{"formula": "Zn8SO7", "sg": "P3m1", "xc": "r2SCAN", "average volume per atom [Å3/atom]": 12.6}
{"formula": "PdSnS₄", "sg": "C2/m", "xc": "rev-vdW-DF2", "average volume per atom [Å3/atom]": 20.8}
{"formula": "LiNi₂As₂", "sg": "Fmmm", "xc": "PET-OMat-S (machine-learned potential)", "average volume per atom [Å3/atom]": 15.6}
{"formula": "cubic indium(III) nitride", "case": "ε_[110] = +2%, uniaxial", "xc": "WC", "average volume per atom [Å3/atom]": 16.0, "measured": "unstrained InN (P63mc): volume = 15.39 Å³/atom (diffraction)"}
{"formula": "BaCa₂As₂", "sg": "P-3m1", "xc": "r2SCAN", "average volume per atom [Å3/atom]": 33.0}
{"formula": "Al5As3O3", "sg": "Pmm2", "xc": "LDA", "average volume per atom [Å3/atom]": 18.8}
{"formula": "kesterite-type copper zinc tin selenide", "xc": "mBEEF", "average volume per atom [Å3/atom]": 23.4, "measured": "Cu2ZnSnSe4 (I-42m): volume = 22.93 Å³/atom (diffraction)"}
{"formula": "Mg2CuAgSb2", "sg": "P-4m2", "xc": "PBEsol", "average volume per atom [Å3/atom]": 21.1}
{"formula": "tetragonal TlInTe2", "sg": "I4/mcm", "case": "at 4.5 GPa", "xc": "PET-OMAD-S (machine-learned potential)", "average volume per atom [Å3/atom]": 27.6, "measured": "TlInTe2 (I4/mcm) at ambient pressure: volume = 32.28 Å³/atom (diffraction)"}
{"formula": "BaTa₂As₂O₁₁", "sg": "R-3m", "case": "-2.4% biaxial strain parallel to (11-20)", "xc": "PBEsol", "average volume per atom [Å3/atom]": 15.0}
{"formula": "SnHg₆S₃Te₄", "sg": "Cm", "xc": "PET-MAD-S 1.6 (machine-learned potential)", "average volume per atom [Å3/atom]": 30.9}
{"formula": "Pt3TeSSe4", "sg": "P3m1", "case": "-1% biaxial strain in the (0001) plane", "xc": "HSE06+D3(BJ)", "remark": "doubtful: it relaxed to a cell whose proportions differ from the given one's by over 8%", "average volume per atom [Å3/atom]": 19.2}